DD-PBE0 gives Cd5HgS2Se4 [P3] a calculated widest gap near the Fermi level of 1.435 eV and a calculated gap between filled and empty levels of 1.435 eV.

hybrid DFT (HSE06) gives the point defect Cd_Zn (site 1 of 2) in MgZn3Se4 (magnesium zinc selenide) [I-42m] (1/12 substitution) a calculated widest gap near the Fermi level of 2.546 eV and a calculated gap between filled and empty levels of 2.546 eV.

PBEsol+D3 predicts that the point defect Br_O (5-fold site) in BaAl2O4 (barium aluminum oxide) [P6322] (doped with 12.5% bromine) has a calculated widest gap near the Fermi level of 2.244 eV and a calculated gap between filled and empty levels of 0.469 eV. When BaAl2O4 (P63) is measured, the optical gap is 6.5 eV (roughly, at 10 K, by ultraviolet excitation spectroscopy, on a powder).

DD-r2SCANH predicts that Sn6SiO8 [F-43m] has a calculated widest gap near the Fermi level of 2.887 eV and a calculated gap between filled and empty levels of 2.887 eV.

hybrid DFT (HSE06) gives Ru substituting for Ta (site 1 of 2) in BiTaO4 [P-1] (1 in 4) a calculated widest gap near the Fermi level of 1.982 eV, a calculated gap between filled and empty levels of 1.982 eV and a net spin moment of the cell of 3 μB. In experiments on undoped BiTaO4 (P-1), the band gap is 3.06 eV (powder, UV-vis diffuse reflectance).

HSE12 predicts that InGa3Se4 [Pmm2] has a calculated widest gap near the Fermi level of 1.918 eV and a calculated gap between filled and empty levels of 1.918 eV.

DFT (r2SCAN) gives Cs2UO2Cl4 [C2/m] a calculated widest gap near the Fermi level of 2.626 eV and a calculated gap between filled and empty levels of 2.626 eV.

HSE06+D3(BJ) predicts that ZrSn3S8 (zirconium tin sulfide) [P3m1] has a calculated widest gap near the Fermi level of 1.897 eV and a calculated gap between filled and empty levels of 1.897 eV.

hybrid DFT (HSE06) predicts that a neutral Y vacancy in tetragonal YOCl [P4/nmm] (24-atom cell) has a calculated widest gap near the Fermi level of 3.829 eV, a calculated gap between filled and empty levels of 0.644 eV, a net spin moment of the cell of 3 μB and a largest spin moment on one atom of 0.571 μB.

DFT (PBEsol) gives a vanadium dopant on a Zn site in ZnTe (zinc telluride) (1/16 substitution) a calculated widest gap near the Fermi level of 0.551 eV and a calculated gap between filled and empty levels of 0.000 eV. When undoped ZnTe (zinc blende, F-43m) is measured, the band gap is 2.25 eV.

hybrid DFT (HSE06) predicts that the point defect Sn_In (site 2 of 4) in In4AlP2As3 [P1] (1/12 substitution) has a calculated widest gap near the Fermi level of 0.770 eV and a calculated gap between filled and empty levels of 0.000 eV.

hybrid DFT (HSE06) predicts that IrP2 (iridium phosphide) [P21/c] has a calculated widest gap near the Fermi level of 1.278 eV and a calculated gap between filled and empty levels of 1.278 eV. In the lab, it shows an optical gap of 1.0 eV (arsenopyrite, powder, 295 K, approximate, diffuse reflectance).

hybrid DFT (HSE06) predicts that Cd substituting for In (site 3 of 3) in InAlPSb [Pmm2] (1 in 6) has a calculated widest gap near the Fermi level of 0.507 eV and a calculated gap between filled and empty levels of 0.000 eV.

MS0 predicts that KNbO3 [Amm2] has a calculated widest gap near the Fermi level of 2.453 eV and a calculated gap between filled and empty levels of 2.453 eV.

B1WC gives the point defect O_F in Hg3S2F2 [I213] (doped with 25% oxygen) a calculated widest gap near the Fermi level of 0.911 eV, a calculated gap between filled and empty levels of 0.000 eV, a net spin moment of the cell of 1 μB and a largest spin moment on one atom of 0.578 μB.

hybrid DFT (HSE06) gives MgAl2GeO6 [C2/c] a calculated widest gap near the Fermi level of 4.710 eV and a calculated gap between filled and empty levels of 4.710 eV.

hybrid DFT (HSE06) predicts that Al5As4Sb [Cm] has a calculated widest gap near the Fermi level of 1.520 eV and a calculated gap between filled and empty levels of 1.520 eV.

r2SCANh predicts that SrY2O4 (strontium yttrium oxide) [Cmcm] has a calculated widest gap near the Fermi level of 4.522 eV and a calculated gap between filled and empty levels of 4.522 eV. Experimentally, SrY2O4 (Pnma) has a band gap of 6.1 eV (vacuum-ultraviolet reflectance).

r2SCAN0 predicts that Mg substituting for Ca in SrCa2As2 [P-3m1] (1 in 12) has a calculated widest gap near the Fermi level of 3.058 eV and a calculated gap between filled and empty levels of 3.058 eV.

TASK gives Hg substituting for Al (site 6 of 6) in Al2O3 [Pm] (1 in 12) a calculated widest gap near the Fermi level of 4.171 eV and a calculated gap between filled and empty levels of 0.136 eV. As measured, undoped Al2O3 (R-3c) has a band gap of 8.8 eV.

DFT (r2SCAN) gives CdZn5O6 (cadmium zinc oxide) [C222] a calculated widest gap near the Fermi level of 0.831 eV and a calculated gap between filled and empty levels of 0.831 eV.

LMBJ predicts that the point defect Sn_Ge (next to 1 Al and 3 Ge) in AlGeP [P3m1] (1/8 substitution) has a calculated widest gap near the Fermi level of 0.952 eV and a calculated gap between filled and empty levels of 0.952 eV.

BEEF-vdW gives Zn3STe2 [C222] a calculated widest gap near the Fermi level of 0.372 eV and a calculated gap between filled and empty levels of 0.372 eV.

TM predicts that the point defect Bi_Pb in Sr2CaPbSe4 (strontium calcium lead selenide) [P2/m] (1/4 substitution) has a calculated widest gap near the Fermi level of 1.987 eV and a calculated gap between filled and empty levels of 0.000 eV.